Simulation summary

At the PBEsol level, ZrSiC2 in P3m1 shows an enthalpy of formation of 0.0 eV atom⁻¹.

According to PBEsol, InB3P4 in I-42m, #121 has an enthalpy of formation of -0.1 eV atom⁻¹.

At the MACE-MPA-0 (machine-learned potential) level, NbTa2C3 in I4/mmm, #139 shows an enthalpy of formation of -0.6 eV atom⁻¹.

According to PBE, NaNGeO in R3m, #160 has an enthalpy of formation of -0.1 eV atom⁻¹.

According to PBE, VWN2 in P-6m2, #187 has an enthalpy of formation of -0.9 eV atom⁻¹.

According to PBEsol, Mg3SbAs in C2/m has an enthalpy of formation of -0.5 eV atom⁻¹.

According to MS2, SnPdAu2 in P-6m2, #187 (remark: doubtful: it includes the strain energy of another functional's geometry) has an enthalpy of formation of 0.0 eV atom⁻¹.

At the PBEsol level, MoVN in I41md, #109 shows an enthalpy of formation of -0.7 eV atom⁻¹.

According to BLYP, Al2W3TiC2 in P3m1, #156 (remark: doubtful: it includes the strain energy of another functional's geometry) has an enthalpy of formation of -0.2 eV atom⁻¹.

According to MACE-MPA-0 (machine-learned potential), HfTaZr2N4 in P-6m2, #187 has an enthalpy of formation of -1.6 eV atom⁻¹.

At the PBEsol level, TiNbCN in P3m1, #156 shows an enthalpy of formation of -0.9 eV atom⁻¹.

According to WC, PbCdSe2 in P-4m2, #115 has an enthalpy of formation of -0.4 eV atom⁻¹.

According to PBEsol, rock-salt magnesium selenide in Fm-3m, #225 has an enthalpy of formation of -1.3 eV atom⁻¹. As measured, it has a formation enthalpy of -272 kJ/mol (NaCl type (B1), 298 K).

At the PET-OMat-S+D3(BJ) (machine-learned potential) level, Mg2BaP2 in P-3m1, #164 shows an enthalpy of formation of -0.9 eV atom⁻¹.

At the PBE level, fluorite-type Ga2Pt in Fm-3m, #225 shows an enthalpy of formation of -0.6 eV atom⁻¹.

According to MACE-MPA-0 (machine-learned potential), Al5Ag in P2/m, #10 has an enthalpy of formation of 0.0 eV atom⁻¹.

According to LDA, CsCl-type ZnY has an enthalpy of formation of -0.4 eV atom⁻¹. As measured, it has a formation enthalpy of -89.79 kJ/mol (powder, 298 K, zinc vapour pressure by dew point).

At the optB86b-vdW level, Al5WTaTi in P4/mmm, #123 shows an enthalpy of formation of -0.2 eV atom⁻¹.

According to PBEsol, Nb2ZrHfN4 in Cmmm, #65 has an enthalpy of formation of -1.5 eV atom⁻¹.

At the PBEsol level, SnNaAs in P63mc, #186 shows an enthalpy of formation of -0.3 eV atom⁻¹.

According to PET-OMat-S (machine-learned potential), MgZn2SSe2 in I-4m2 has an enthalpy of formation of -0.9 eV atom⁻¹.

At the revPBE level, WTaTi2N2 in P4mm, #99 shows an enthalpy of formation of -0.4 eV atom⁻¹.

At the PET-OMAD-S (machine-learned potential) level, CsRb3I4 in Pm-3m shows an enthalpy of formation of -1.6 eV atom⁻¹.

At the MACE-MPA-0 (machine-learned potential) level, VWC2 in P-3m1, #164 shows an enthalpy of formation of -0.2 eV atom⁻¹.